Computed values

HSE06 hybrid DFT gives a substitutional beryllium impurity at the magnesium site in Hg1 Mg1 Te6 Zn4 in P3m1 (1 in 4) a calculated widest band gap in the vicinity of the Fermi level of 1.415 eV and a calculated energy of the lowest unoccupied state relative to the highest occupied state of 1.415 eV.
HSE06 hybrid DFT predicts that neutral lutetium on the aluminum site in Al1 Lu2 O6 Sc1 in C2/m (40-atom cell) has a calculated widest band gap in the vicinity of the Fermi level of 5.249 eV and a calculated energy of the lowest unoccupied state relative to the highest occupied state of 5.249 eV.
r2SCAN meta-GGA predicts that a substitutional oxygen dopant in a sheet of phosphorus (P) (1 in 48) has a calculated widest band gap in the vicinity of the Fermi level of 0.888 eV and a calculated energy of the lowest unoccupied state relative to the highest occupied state of 0.000 eV.
In the lab, undoped CoPS (pyrite-type derivative, tetragonal) shows a band gap of 0.4 eV (298 K). MN15-L predicts that a substitutional arsenic impurity at the sulfur site in cobalt phosphosulfide (CoPS) in P2<sub>1</sub>3 (1 in 8) has a calculated widest band gap in the vicinity of the Fermi level of 1.196 eV and a calculated energy of the lowest unoccupied state relative to the highest occupied state of 0.000 eV.
HSE06 hybrid DFT predicts that a substitutional silicon impurity at the boron site (next to 2 N) in As1 B5 N2 P2 in I-4m2 (1 in 25) has a calculated widest band gap in the vicinity of the Fermi level of 0.278 eV and a calculated energy of the lowest unoccupied state relative to the highest occupied state of 0.000 eV.
Measurements on CdSe (P63mc) find a band gap of 1.74 eV (300 K). DFT-LDA gives wurtzite cadmium selenide in P6<sub>3</sub>mc a calculated widest band gap in the vicinity of the Fermi level of 0.358 eV and a calculated energy of the lowest unoccupied state relative to the highest occupied state of 0.358 eV.
HSE06 hybrid DFT gives ScGa2AlN4 in P-4m2 a calculated widest band gap in the vicinity of the Fermi level of 3.495 eV and a calculated energy of the lowest unoccupied state relative to the highest occupied state of 3.495 eV.
HSE06 hybrid DFT gives P substituting for Te (site 1 of 2) in BaIn2Te4 in Cccm (1 in 16) a calculated widest band gap in the vicinity of the Fermi level of 0.931 eV, a calculated energy of the lowest unoccupied state relative to the highest occupied state of 0.931 eV, a net spin magnetic moment per cell of 1 μB and a largest on-site spin moment of 0.526 μB.
HSE06+D3(BJ) predicts that neutral iodine on the zinc site in I1 Sb1 Zn1 in Cmcm (30-atom cell) (remark: doubtful: the moment doesn't fit the electron count, so bands are partly filled on this k-mesh) has a calculated widest band gap in the vicinity of the Fermi level of 0.997 eV, a calculated energy of the lowest unoccupied state relative to the highest occupied state of 0.000 eV, a net spin magnetic moment per cell of 0.750 μB and a largest on-site spin moment of 0.110 μB.
HSE06 hybrid DFT predicts that a neutral interstitial hydrogen atom in Cu1 S2 Y1 in P2<sub>1</sub>/c (32-atom cell) has a calculated widest band gap in the vicinity of the Fermi level of 1.274 eV, a calculated energy of the lowest unoccupied state relative to the highest occupied state of 0.940 eV, a net spin magnetic moment per cell of 1 μB and a largest on-site spin moment of 0.207 μB.
DFT (PBEsol) gives Cd2 Hg1 Mg2 S5 in P1 a calculated widest band gap in the vicinity of the Fermi level of 1.288 eV and a calculated energy of the lowest unoccupied state relative to the highest occupied state of 1.288 eV.
r2SCAN meta-GGA predicts that a substitutional bromine impurity at the oxygen site (next to 4 La) in pyrochlore-type lanthanum zirconate (1 in 28) has a calculated widest band gap in the vicinity of the Fermi level of 3.443 eV and a calculated energy of the lowest unoccupied state relative to the highest occupied state of 0.789 eV.
r2SCAN+rVV10 predicts that Fe substituting for Ni (site 1 of 2) in Cs4CdNi3F12 in R-3m (1 in 6) (remark: doubtful: the run may have ended in a false, metastable or unconverged electronic or spin state) has a calculated widest band gap in the vicinity of the Fermi level of 2.686 eV and a calculated energy of the lowest unoccupied state relative to the highest occupied state of 0.000 eV.
B1WC gives S5 Se1 Zn6 in Cm a calculated widest band gap in the vicinity of the Fermi level of 2.593 eV and a calculated energy of the lowest unoccupied state relative to the highest occupied state of 2.593 eV.
When undoped CdP2 (phase not stated) is measured, the band gap is 2.02 eV. DFT-LDA predicts that a substitutional indium impurity at the cadmium site in orthorhombic cadmium diphosphide (1 in 8) has a calculated widest band gap in the vicinity of the Fermi level of 1.199 eV and a calculated energy of the lowest unoccupied state relative to the highest occupied state of 0.000 eV.
revPBE0 predicts that Mg1 S3 Zn2 in I-4m2 has a calculated widest band gap in the vicinity of the Fermi level of 4.423 eV and a calculated energy of the lowest unoccupied state relative to the highest occupied state of 4.423 eV.
DD-r2SCANH predicts that a neutral fluorine monovacancy (site 1 of 3) in Ruddlesden-Popper K<sub>3</sub>Ni<sub>2</sub>F<sub>7</sub> (24-atom cell) (remark: not the ground state) has a calculated widest band gap in the vicinity of the Fermi level of 4.471 eV, a calculated energy of the lowest unoccupied state relative to the highest occupied state of 3.607 eV, a net spin magnetic moment per cell of 7 μB and a largest on-site spin moment of 1.859 μB.
HISS gives a substitutional sulfur impurity at the selenium site in Ba2 Se1 Te1 in Pmmn (1 in 8) a calculated widest band gap in the vicinity of the Fermi level of 2.624 eV and a calculated energy of the lowest unoccupied state relative to the highest occupied state of 2.624 eV.
r2SCANh predicts that a neutral selenium monovacancy (next to 3 Cd and 1 Zn) in Cd3 Se4 Te1 Zn2 in Imm2 (30-atom cell) has a calculated widest band gap in the vicinity of the Fermi level of 1.820 eV and a calculated energy of the lowest unoccupied state relative to the highest occupied state of 1.820 eV.
r2SCAN50 predicts that neutral manganese on the calcium site in Ca2 Mn1 N4 W1 in Pmn2<sub>1</sub> (32-atom cell) has a calculated widest band gap in the vicinity of the Fermi level of 5.572 eV, a calculated energy of the lowest unoccupied state relative to the highest occupied state of 5.572 eV, a net spin magnetic moment per cell of 5 μB and a largest on-site spin moment of 4.398 μB.
HSE12s gives Cd7 Mg1 O8 in P3m1 a calculated widest band gap in the vicinity of the Fermi level of 1.743 eV and a calculated energy of the lowest unoccupied state relative to the highest occupied state of 1.743 eV.
TASK predicts that a substitutional antimony impurity at the tellurium site (next to 6 Sn) in Pb2 Se1 Sn2 Te3 in R3m (16.7% Sb) has a calculated widest band gap in the vicinity of the Fermi level of 0.234 eV and a calculated energy of the lowest unoccupied state relative to the highest occupied state of 0.000 eV.
r2SCAN meta-GGA gives a substitutional fluorine impurity at the oxygen site (site 2 of 2) in Al1 Cr1 In2 O6 in R3 (8.33% F) (remark: doubtful) a calculated widest band gap in the vicinity of the Fermi level of 0.653 eV.
LAK gives In substituting for Al in Mg2AlBiO6 in R3 (1 in 4) a calculated widest band gap in the vicinity of the Fermi level of 3.174 eV and a calculated energy of the lowest unoccupied state relative to the highest occupied state of 2.114 eV.
HSE06 hybrid DFT predicts that Ga3AlB4N8 in P3m1 has a calculated widest band gap in the vicinity of the Fermi level of 4.420 eV and a calculated energy of the lowest unoccupied state relative to the highest occupied state of 4.420 eV.
mBEEF gives Cd2 S2 Te1 Zn1 in Cm a calculated widest band gap in the vicinity of the Fermi level of 1.131 eV and a calculated energy of the lowest unoccupied state relative to the highest occupied state of 1.131 eV.
r2SCAN meta-GGA gives Sn substituting for Pb (site 1 of 3) in Pb6S2Se3Te in P-3m1 (1 in 24) (remark: doubtful: the cells may differ in a second way, such as a distortion that only some of them made, so their differences needn't come from the stated change) a calculated widest band gap in the vicinity of the Fermi level of 0.547 eV and a calculated energy of the lowest unoccupied state relative to the highest occupied state of 0.547 eV.
DD-PBE0 gives a substitutional chromium impurity at the manganese site in lithium permanganate (LiMnO<sub>4</sub>) in Cmcm (25% Cr) a calculated widest band gap in the vicinity of the Fermi level of 3.342 eV, a calculated energy of the lowest unoccupied state relative to the highest occupied state of 3.342 eV, a net spin magnetic moment per cell of 1 μB and a largest on-site spin moment of 0.570 μB.
HSE12s gives Al8 As1 Cs8 Te15 in P1 a calculated widest band gap in the vicinity of the Fermi level of 1.554 eV, a calculated energy of the lowest unoccupied state relative to the highest occupied state of 1.380 eV and a largest on-site spin moment of 0.419 μB.
vdW-DF-cx gives Te substituting for Se (6-fold site) in ScAgSe2 in R3m (1 in 14) a calculated widest band gap in the vicinity of the Fermi level of 0.765 eV and a calculated energy of the lowest unoccupied state relative to the highest occupied state of 0.765 eV.
In the lab, Ag1 In5 Te8 (P-42m) shows a band gap of 1.11 eV (optical). evGW0@r2SCAN predicts that Ag1 In5 Te8 in P-42m has a calculated widest band gap in the vicinity of the Fermi level of 1.127 eV and a calculated energy of the lowest unoccupied state relative to the highest occupied state of 1.127 eV.
HSE06 hybrid DFT predicts that a substitutional phosphorus impurity at the oxygen site in ilmenite nickel titanate in R-3 (1 in 24) (remark: not the ground state) has a calculated widest band gap in the vicinity of the Fermi level of 1.745 eV, a calculated energy of the lowest unoccupied state relative to the highest occupied state of 1.745 eV, a net spin magnetic moment per cell of 15 μB and a largest on-site spin moment of 1.723 μB.